With r2SCAN, we obtain for the (001) surface of NbRh in Pmma (film 4.8 angstroms in thickness) (remark: doubtful) a density of electronic states g(E) within roughly 0.2 eV on either side of the Fermi level of 0.848 states/eV per atom. With PET-OMat-S (machine-learned potential), we obtain for a neutral Se monovacancy in La2AsSe in Pmmn (32-atom supercell, elemental reference states) a formation enthalpy of 4.64 eV. Calculations on Pb on the Co site in Heusler NbCo2Al in Fm-3m (1/16 substitution) with r2SCAN yield a ΔE_sub of 4.25 eV. With optB88-vdW, we obtain for a neutral Se monovacancy (site 2 of 2) in TiPt2S2Se4 in P-3m1 (36-atom supercell, elemental reference states) (remark: doubtful: it includes the strain energy of another functional's geometry) a formation enthalpy of 1.51 eV. Calculations on Fe9PtNi2 in P4/mmm with r2SCAN yield a density of electronic states g(E) within roughly 0.4 eV on either side of the Fermi level of 0.674 states/eV per atom, a spin polarisation near the Fermi level of -61.29 % and a maximum spin magnetic moment on a single atom of 2.970 μ_B. Calculations on YGa3Al2 in P-3m1 with MACE-MPA-0 (machine-learned potential) yield a mean atomic volume of 19.1 A^3/atom. With r2SCAN, we obtain for a neutral O interstitial defect in Hf2Ti4In3 in C2/m (supercell size: 27 atoms) a density of electronic states g(E) within roughly 0.4 eV on either side of the Fermi level of 0.799 states/eV per atom. With LDA, we obtain for Ru4NiAl5 in P4/mmm (remark: doubtful: it includes the strain energy of another functional's geometry) an E_form of -0.67 eV per atom. With r2SCAN+rVV10, we obtain for Cu4CoSnSiS7 in P1 (remark: not the ground state) a magnetization M of 0.21 μB/atom. Calculations on Sn4Ge4SeTe7 in P1 with HSE06 yield a calculated width of the largest electronic gap close to E_F of 0.549 eV and a calculated electronic gap between occupied and empty levels of 0.549 eV. Calculations on TaNb5 in F-43m with r2SCAN+SOC yield a density of electronic states g(E) within roughly 0.4 eV on either side of the Fermi level of 0.942 states/eV per atom and a mixing energy relative to Nb and Ta in the Fd-3m structure of -16.04 meV/atom. With OFR2, we obtain for a neutral O vacancy in BaSnO3 in R-3 (40-atom cell, from the pure elements) (remark: doubtful: it includes the strain energy of another functional's geometry) a formation enthalpy of 3.98 eV. With r2SCAN+rVV10, we obtain for the (11-20) surface of Y2NiZnO6 in R-3 (film 10.9 angstroms in thickness) a calculated lowest direct band-gap energy E_dir of 0.871 eV. Calculations on a neutral B interstitial defect in V2Ru in I4/mmm (supercell size: 27 atoms) with r2SCAN yield a maximum host-atom displacement of 0.411 angstrom. With PBEsol, we obtain for Ag2Mn2TiSe6 in P-31m a magnetization M of 0.68 μB/atom. With PBEsol, we obtain for B on the N site (next to 6 Nb) in ZrNb3N4 in P-6m2 (1/16 substitution) a density of electronic states g(E) within roughly 0.4 eV on either side of the Fermi level of 0.331 states/eV per atom. With r2SCAN, we obtain for BaCaRu3O10 in Cm (remark: doubtful) an E_form of -1.66 eV per atom. Calculations on the (100) surface of SrNi2Ga2 in I4/mmm (12.4 Å film) with r2SCAN+rVV10 yield a density of electronic states g(E) within roughly 0.2 eV on either side of the Fermi level of 0.586 states/eV per atom. With r2SCAN, we obtain for P on the N site (site 1 of 3) in SrMg2CrN4 in Pmn2_1 (1/16 substitution) a calculated width of the largest electronic gap close to E_F of 1.516 eV and a calculated electronic gap between occupied and empty levels of 1.516 eV. With PBEsol, we obtain for BaCu2InSe2S2 in Fmm2 an E_form of -0.73 eV per atom. With HISS, we obtain for Si substituting for As in Hf4C2AsS in P-6m2 (1 in 4) a density of electronic states g(E) within roughly 0.4 eV on either side of the Fermi level of 0.263 states/eV per atom. Calculations on Nb6Mo5Ru in Immm with MS-PBEl yield a density of electronic states g(E) within roughly 0.4 eV on either side of the Fermi level of 0.592 states/eV per atom. With r2SCAN, we obtain for SrInBi2 in P4/mmm a density of electronic states g(E) within roughly 0.4 eV on either side of the Fermi level of 0.452 states/eV per atom. With vdW-DF-cx, we obtain for a neutral Te vacancy (site 1 of 3) in Sn4BiTe5 in R-3m (30-atom cell, from the pure elements) (remark: doubtful: it includes the strain energy of another functional's geometry) a formation enthalpy of 1.65 eV. With Hartree-Fock, we obtain for N on the O site (site 5 of 6) in Sr4Hf3TiO12 in P-1 (1/24 substitution) a calculated electronic gap between occupied and empty levels of 11.37 eV. Calculations on Li on the Cu site in ZrAuCu in P-6m2 (1/12 substitution) with HSE06 (remark: doubtful: it includes the strain energy of another functional's geometry) yield a ΔE_sub of 0.13 eV. With PET-OMAD-S (machine-learned potential), we obtain for the (11-20) surface of Zr2TiVN4 in R3m (6.2 Å film) a surface energy of 2.61 J/m2. Calculations on copper(II) sulphide (CuS) in F-43m with LDA yield a mean atomic volume of 16.6 A^3/atom. When CuS (P63/mmc) is measured, the volume is 16.82 Å³/atom (55 K, diffraction). With TM, we obtain for In substituting for Mg in MgRhSb in F-43m (1 in 8) a density of electronic states g(E) within roughly 0.4 eV on either side of the Fermi level of 0.569 states/eV per atom. With HSE06, we obtain for I on the S site in Zn3SSe2 in Cc (1/6 substitution) (remark: doubtful: it includes the strain energy of another functional's geometry) a ΔE_sub of 2.76 eV. With HSE06, we obtain for the (100) surface of Y4CSn2 in I4/mmm (7.1 Å film) a workfunction of 3.26 eV. Calculations on the (10-11) surface of AlB2-type tantalum diboride (film 4.1 angstroms in thickness) with v2-sregTM yield a workfunction of 4.72 eV. Experiment gives TaB2 (P6/mmm) a work function of 4.09 eV (298 K).